crystal & space group & system & functional & highest spin magnetic moment among all atomic sites [μB] & experimental value \\
\hline
WNiO$_{4}$ & No. 13 & biaxial ε$_{∥}$ = +2%, (010) plane & LDA+U & 1.777 & unstrained WNiO4 (P2/c): ordered moment 2.25 μB (single crystal, for Ni, single-crystal neutron diffraction) \\